- In2B5P2Sb5 (space group Cm): PBE+D4 volume per atom 18.9 Å3/atom
- tungsten tin telluride WSnTe4 (space group P3m1), at a pressure of 3 GPa: rev-vdW-DF2 (remark: doubtful: the result may have an error that comes from the set-up or the analysis) near-Fermi-level density of states (DOS, window half-width ≈ 0.2 eV) 0.557 states/eV per atom
- NiSi3P4 (space group I-42m): SevenNet-l3i5+D3(BJ) (machine-learned potential) volume per atom 17.1 Å3/atom; vs lab value: volume = 17.22 Å³/atom (diffraction)
- Tl2TeCl6 (space group Fm-3m), biaxial ε_∥ = +1.5%, (001) plane: LDA electron effective mass 0.43 m₀